Calculated properties

According to GGA-PBEsol, ordered AlSb0.25As0.75 [No. 25] has a volume of 24 A^3/atom.

According to GGA-PBE, NbCrCSi [No. 160] (at 6 gigapascals) has a unit cell dimension a of 2.969 Å, a unit-cell parameter c of 19.14 Å, a volumetric mass density of 6.307 g/cm3, an average nearest-neighbor distance ⟨dNN⟩ of 2.166 Å and an average nearest-neighbor distance at the 3-coordinate Nb site of 2.170 Å.

At the DFT-LDA level, copper(I) tetrachloroaluminate [No. 65] shows an enthalpy of formation of -1.4 eV per atom.

According to GGA-PBEsol, Hf2TaCN2 [No. 6] (in the Hf2ZrCN2 lattice) has an average nearest-neighbor distance ⟨dNN⟩ of 2.252 Å and an average nearest-neighbor distance at the 6-coordinate Ta site of 2.272 Å.

According to LDA+U, Sn3ZnO4 [No. 25] (ordered, space group Pmm2, 45% unlike pairs) (remark: doubtful: it includes the strain energy of another functional's geometry) has a total energy with respect to the Pmm2 configuration with 35% unlike-atom pairs of 0.013 meV/atom.

At the HSE06@PBE level, Ba2Ta2O7 [No. 227] (in the Sr2Ta2O7 lattice) shows a calculated minimum direct energy gap of 2.636 eV.

At the SCC-DFTB (tight binding) level, hexagonal diamond silicon [No. 194] (ε_biax = +3.6% in the (0001) plane, all other strains zero) shows a softest optical mode frequency at q = 0 (negative if unstable) of 130.0 cm^-1.

According to HSE06 hybrid DFT, CsAuAgCl3 [No. 40] has a calculated minimum direct energy gap of 3.337 eV.

At the SevenNet-l3i5 (machine-learned potential) level, Nb5Al2C3 [No. 166] shows a GH of 78.90 GPa, a VRH Young's modulus of 207.1 GPa, a single-crystal elastic constant C11 of 290.1 GPa, a single-crystal elastic constant C12 of 128.6 GPa, a single-crystal elastic constant C13 of 135.9 GPa and a single-crystal elastic constant C33 of 277.5 GPa.

According to PET-MAD-S 1.6+D3(BJ) (machine-learned potential), calcium hydride [No. 225] (at 16 gigapascals) has a volume of 10 A^3/atom. In the lab, CaH2 (Pnma) at ambient pressure shows a volume of 12.25 Å³/atom (150 K, diffraction).

At the r2SCAN+SOC level, Sn5Se2Te3 [R-3m] (remark: doubtful: it includes the strain energy of another functional's geometry) shows an enthalpy of formation of -0.3 eV per atom.

According to PW91, MoSn3S8 [No. 166] has a single-crystal elastic constant C33 of 90.75 GPa, a single-crystal elastic constant C44 of 21.99 GPa, an isotropic Poisson ratio (VRH) of 0.245, a vL (polycrystal) of 3.905 km s⁻¹, an aggregate shear-wave velocity VS of 2.268 km s⁻¹ and a Debye temperature ΘD from the average sound velocity of 258.2 K.

At the GLLB-SC level, TiGeSiO6 [No. 3] (uniaxial strain ∥ [010]: -2%) (remark: doubtful) shows an electron effective mass of 4.40 mₑ.

According to MACE-MPA-0 (machine-learned potential), MgIn2SnO6 [No. 187] has a bulk modulus of 139 GPa.

At the PET-OMat-S (machine-learned potential) level, ordered AlP0.25Sb0.75 [No. 25] (+2% isotropic strain within the (001) plane) shows an energy relative to the unstrained structure of 5.510 meV/atom and an average in-plane normal stress (+ tensile, − compressive) of 1.583 GPa.

At the SevenNet-0+D3(BJ) (machine-learned potential) level, mercury(I) bromide [No. 139] shows a volume of 31 A^3/atom. As measured, it has a volume of 30.00 Å³/atom (diffraction).